{"formula": "beta-germanium nitride", "case": "temperature: 300, mass of: Ge, mass: 28.1", "xc": "Boltzmann equation in the hybrid HSE06, with Ge's mass set to 28.1", "average lattice thermal conductivity at 300 K from the Boltzmann transport equation (HSE06, mass of one element changed) [W/(m K)]": 86.52, "lattice thermal conductivity along the most conductive direction at 300 K from the Boltzmann transport equation (HSE06, atomic mass of one element changed) [W/(m K)]": 146.28, "smallest eigenvalue of κ_lat (HSE06, phonon BTE, T = 300 K, one element's mass altered) [W/(m K)]": 56.65, "κ_L,max/κ_L,min at 300 K (HSE06 phonon BTE, mass of one element altered)": 2.58, "average isotopically pure lattice thermal conductivity at 300 K (BTE, HSE06, atomic mass of one element changed) [W/(m K)]": 92.31, "phonon ⟨Γ/ω⟩ at 300 K (HSE06, BTE, modified mass for one element) [%]": 0.34}
{"formula": "KBaGa", "sg": "Cmcm, #63", "xc": "r2SCAN", "intermediate principal plasma energy normalized to the largest": 0.98, "solar absorptivity of a planar surface [%]": 52, "visible light transmittance of a film 10 nm thick [%]": 63, "quasi-static Q_LSPR (−ε_1/ε_2) at 633 nm": 0.40, "reflectance at 633 nm [%]": 43, "reflectance contrast between polarisations at 633 nm [points]": 10}
{"formula": "cubic cadmium sulfide", "sg": "F4̄3m, #216", "xc": "HSE06", "lattice thermal conductivity along the most conductive direction at 300 K from the Boltzmann transport equation with HSE06 [W/(m K)]": 18.84}
{"formula": "Rh₂InAs", "sg": "P2₁/c, #14", "case": "gap: HSE06, wavelength: 193, period: 100, width: 30, height: 150", "xc": "an index that was given by hand", "remark": "with an index that was given by hand", "WGP extinction ratio at 193 nm [dB]": 17.6, "optical transmission through the wire-grid polarizer (WGP) at 193 nm [%]": 31, "n (film, λ = 193 nm)": 1.39, "extinction coefficient k of the film at 193 nm": 2.33}
{"formula": "MgCN₂ (magnesium cyanamide)", "sg": "R3̄m, #166", "xc": "r2SCAN+rVV10", "incompressibility [GPa]": 109}
{"formula": "CdGa₄Sb₄S", "sg": "R3m, #160", "xc": "HSE06", "calculated electronic band gap [eV]": 0.6}
{"formula": "Hf", "sg": "P6/mmm", "xc": "r2SCAN, from the optical spectrum", "intraband plasma frequency [eV]": 3.59}
{"formula": "Sr₇Pb₃N₂", "sg": "Cmmm, #65", "xc": "Boltzmann equation in the hybrid HSE06", "remark": "without scattering by electrons; metallic, and in good metals electrons carry most of the heat; the lattice part leaves out scattering by electrons, so may be too high", "HSE06 Boltzmann-transport lattice thermal conductivity anisotropy (highest/lowest direction) at 300 K": 2.17, "HSE06 lattice thermal conductivity along the least conductive direction at 300 K [W/(m K)]": 0.95, "mean phonon thermal conductivity at 300 K from Boltzmann transport with the HSE06 hybrid functional [W/(m K)]": 1.59}
{"formula": "defect chalcopyrite cadmium indium telluride", "lab value": "CdIn2Te4 (I-42m): highest zone-centre phonon 169 cm⁻¹ (infrared reflectivity)", "xc": "r2SCAN", "remark": "without LO-TO splitting", "highest Γ-point phonon frequency [cm^-1]": 172}
{"formula": "HfVO₄", "sg": "P2/c, #13", "case": "temperature: 300", "xc": "r2SCAN+U", "relative weight of four-phonon processes in the scattering of heat-conducting phonons at 300 K (r2SCAN+U Boltzmann transport) [%]": 3.8, "phonon mean free path at 50% cumulative lattice thermal conductivity at 300 K (BTE, r2SCAN+U) [nm]": 40.4}
{"formula": "ThNbC₂", "sg": "Pnma, #62", "xc": "isotropic Eliashberg theory in r2SCAN", "T_c obtained from the isotropic Eliashberg equations with the r²SCAN functional [K]": 1.1}
{"formula": "Sc₄Pd₃Cu", "sg": "P4/mmm, #123", "xc": "PBEsol", "logarithmic average phonon frequency ω_log [meV]": 10.9, "product λ⟨ω²⟩ of EPC constant and mean square phonon frequency [meV²]": 83}